Computed values

| Formula | Symmetry | System | Method | Remark | Result | expt. |
|---|---|---|---|---|---|---|
| ordered W<sub>0.25</sub>Mo<sub>0.75</sub>Te<sub>2</sub> | No. 44 | - | rev-vdW-DF2 | - | cell volume per atom 25.4 Å³ per atom | - |
| HfNb<sub>2</sub>Si<sub>3</sub> | No. 65 | - | revPBE | - | density of states within about 0.2 eV of the Fermi energy 0.491 states/eV per atom | - |
| Rb2LiSbI6 | Fm-3m | - | DFT-PBEsol | - | hole effective mass (harmonic mean over directions) 0.773 m0 | - |
| CoNiSi<sub>4</sub> | No. 74 | - | SevenNet-0 (machine-learned potential) | - | energy relative to the R-3m ordering 0.051 meV atom⁻¹ | - |
| Au2Na | Fd-3m | - | DFT-PBEsol | doubtful: differences from other cells or methods may come from unequal k-meshes, smearings or other settings | Voigt–Reuss–Hill shear modulus 31.92 GPa; E<sub>VRH</sub> 85.29 GPa; second-order elastic constant C<sub>11</sub> 116.3 GPa; second-order elastic constant C<sub>12</sub> 71.91 GPa; second-order elastic constant C<sub>44</sub> 40.75 GPa | - |
| AgMo | No. 129 | - | DFT-PBE | - | cell volume per atom 17.1 Å³ per atom | - |
| Se<sub>2</sub>Ta<sub>3</sub>Te<sub>6</sub>W | No. 156 | - | DFT (LDA) | doubtful: it includes the strain energy of another functional's geometry | ΔH<sub>f</sub> -0.35 eV atom⁻¹ | - |
| Ni<sub>2</sub>RuSi | No. 225 | same cell size and shape as RuNi<sub>2</sub>Ge | WC | - | total magnetic moment per atom 0.00 Bohr magnetons per atom | - |
| GeBiInTe4 | - | sheet, -1.2% uniaxial strain along a shortest lattice vector | DFT-HSE06 | doubtful: the cells may differ in a second way, such as a distortion that only some of them made, so their differences needn't come from the stated change | electron affinity χ 5.06 eV | - |
| HgZnS2 | P3m1 | -3.6% biaxial strain in the (0001) plane | PET-OMat-S+D3(BJ) (machine-learned potential) | - | strain energy 20.04 meV atom⁻¹; average in-plane stress (tensile positive) -4.077 GPa | - |
| ZnS | P3m1 | -3.6% uniaxial strain along [0001], other dimensions held | Stillinger-Weber (force field) | - | strain energy 12.40 meV atom⁻¹; σ<sub>uniaxial</sub> (tensile > 0) -6.642 GPa | - |
| CaF2-type cobalt disilicide | - | - | DFT-r2SCAN | - | cell volume per atom 12.5 Å³ per atom | volume 12.87 Å³/atom (diffraction) |
| AlCNi3 | Pm-3m | - | DFT-PBE | - | cell volume per atom 10.7 Å³ per atom | - |
| SiGeO4 | F-43m | - | SevenNet-l3i5+D3(BJ) (machine-learned potential) | - | ΔH<sub>f</sub> -2.13 eV atom⁻¹ | - |
| WMo3S8 | - | sheet, +4.5% uniaxial strain along a shortest lattice vector | DFT-PBE | - | ionization potential (IP) 5.74 eV | - |
| Mn<sub>6</sub>Si<sub>5</sub>Sr<sub>2</sub> | No. 139 | - | DFT-PBE | - | lattice parameter a 4.004 angstrom; unit cell dimension c 27.39 angstrom | - |
| Al<sub>2</sub>Cu | No. 123 | - | DFT-PBEsol | - | density of states within about 0.2 eV of the Fermi energy 0.293 states/eV per atom; average v<sub>F</sub> 10.20 10⁵ m/s | - |
| φ-AgIn<sub>2</sub> | - | (001) biaxial strain, ε = +0.8% | DFT-PBE | - | calculated E<sub>gap</sub> 0.00 eV | unstrained AgIn2 (C16, I4/mcm): band gap 0 eV (a metal, no gap) |
| SiTi3Se8 | P-4m2 | at 1 GPa | DFT-PBEsol | - | density of states within about 0.4 eV of the Fermi energy 0.380 states/eV per atom | - |
| Cu<sub>2</sub>Na<sub>2</sub>O<sub>6</sub>Te | No. 12 | ε = +1.5% along [001], all other strain components zero | DFT-PBEsol | - | largest single-site spin moment (m<sub>max</sub>) 0.542 μ_B; strain energy 0.890 meV atom⁻¹; σ<sub>uniaxial</sub> (tensile > 0) 1.516 GPa | - |
| HfO<sub>6</sub>Sr<sub>2</sub>Ti | No. 38 | starting from the monoclinic Cm structure | SevenNet-0 (machine-learned potential) | - | ΔE (vs. Amm2 phase) 0.00 meV atom⁻¹ | - |
| MoPt2-type Ni<sub>2</sub>V | - | under uniaxial strain of +2% in the [100] direction | DFT-PBEsol | - | density of states within about 0.2 eV of the Fermi energy 0.884 states/eV per atom; average v<sub>F</sub> 3.284 10⁵ m/s; strain energy 2.622 meV atom⁻¹; σ<sub>uniaxial</sub> (tensile > 0) 3.371 GPa | - |
| Ho2Ni15Ge2 | R-3m | - | DFT-PBE | - | ΔH<sub>f</sub> -0.24 eV atom⁻¹ | - |
| ordered Mg<sub>0.8</sub>Zn<sub>0.2</sub>O | No. 87 | (001) biaxial strain, ε = +2% | DFT-PBEsol | - | cell volume per atom 9.7 Å³ per atom | - |
| α-tungsten trioxide | No. 130 | - | PET-OMat-S (machine-learned potential) | doubtful | ΔE (vs. P-421m phase) -0.30 meV atom⁻¹ | - |
| N<sub>6</sub>TaW<sub>5</sub> | No. 6 | - | DFT-r2SCAN | - | lattice parameter a 5.770 angstrom; length of lattice vector b 2.871 angstrom; unit cell dimension c 7.619 angstrom; ρ 15.84 g cm⁻³; mean NN distance 2.181 angstrom; β angle of the conventional unit cell 100.4 degrees | - |
| cubic CsPbF3 | Pm-3m | - | HSE06@PBE | - | calculated E<sub>gap</sub> 3.96 eV | - |
| cubic barium titanate | No. 221 | 3 GPa | rigid-ion Morse (force field) | - | cell volume per atom 12.6 Å³ per atom | BaTiO3 (Pm-3m) at ambient pressure: volume 12.87 Å³/atom (diffraction) |
| LaIrGe3 | I4mm | on the lattice of LaFeGe3 | DFT-PBEsol | - | calculated E<sub>gap</sub> 0.00 eV | unstrained LaIrGe3 (I4mm): band gap 0 eV (a metal, no gap) |
| As<sub>5</sub>Bi<sub>3</sub> | No. 160 | 1 GPa | MACE-MPA-0 (machine-learned potential) | doubtful: it relaxed to a cell whose proportions differ from the given one's by over 8% | cell volume per atom 27.4 Å³ per atom | - |
| ordered Si<sub>0.5</sub>Ge<sub>0.5</sub> | No. 8 | - | GFN1-xTB (tight binding) | - | cell volume per atom 23.1 Å³ per atom | - |
| Nb2S2TeSe | R3m | -1.5% biaxial strain in the (0001) plane | PBE+D3(BJ) | - | lattice parameter a 3.371 angstrom; unit cell dimension c 73.95 angstrom; ρ 6.249 g cm⁻³; mean NN distance 2.527 angstrom; shortest center-to-vertex distance in the Se coordination polyhedron 2.601 angstrom; distance from Se to its farthest first-shell neighbor 2.603 angstrom | - |